First-principles data

PET-MAD-S 1.6 (machine-learned potential) predicts that ordered Ga0.4Al0.6P [R3m] has a volume of 20.4 Å³ per atom.

r²SCAN+D4 predicts that C8H9BrN2O3 [P-1] has a volume of 10.6 Å³ per atom. Measurements on it find a volume of 10.96 Å³/atom (298 K, diffraction).

DFT-PBEsol gives nickel indium sulfide [I-4] a volume of 22.4 Å³ per atom.

r²SCAN+D3(BJ) gives selenium dioxide [Pmc21] (at a pressure of 2 GPa) a volume of 13.2 Å³ per atom. Experiment gives SeO2 (P42/mbc) at ambient pressure a volume of 14.58 Å³/atom (139 K, diffraction).

DFT-r2SCAN gives Ca1 O6 Ru2 Sr1 [C2/m] a volume of 11.5 Å³ per atom.

DFT-r2SCAN predicts that Au9 Ni1 Ta2 [P4/mmm] has a volume of 17.1 Å³ per atom.

DFT-HSE06 predicts that thortveitite-type scandium pyrogermanate (at a pressure of 3 GPa) has a volume of 12.3 Å³ per atom.

DFT-r2SCAN gives Ag7 Cd1 [Fmmm] a volume of 17.6 Å³ per atom.

DFT-r2SCAN gives B3 In2 N5 [I-4m2] a volume of 9.1 Å³ per atom.

r²SCAN+SOC predicts that Al5 Ru1 Ti4 [P4/mmm] has a volume of 15.7 Å³ per atom.

DFT (LDA) predicts that Au2 In1 Zr3 [P4/mmm] (+1% [001] uniaxial strain) has a volume of 19.3 Å³ per atom.

MACE-MPA-0 (machine-learned potential) predicts that Ge1 In1 Sb1 [P63mc] has a volume of 27.2 Å³ per atom.

DFT-PBEsol gives Co9 Ga2 Zn1 [P4/mmm] (at a pressure of 4 GPa) a volume of 10.8 Å³ per atom.

DFT-PBEsol gives Cd4 Hg2 Se1 Te5 [Cm] (at a pressure of 3 GPa) a volume of 31.4 Å³ per atom.

rVV10+U predicts that LaMnSbO6 [P312] (-1% biaxial strain in the (0001) plane) has a volume of 13.6 Å³ per atom.

DFT-PBEsol gives Co1 Ni5 Pt2 [I4/mmm] a volume of 11.7 Å³ per atom.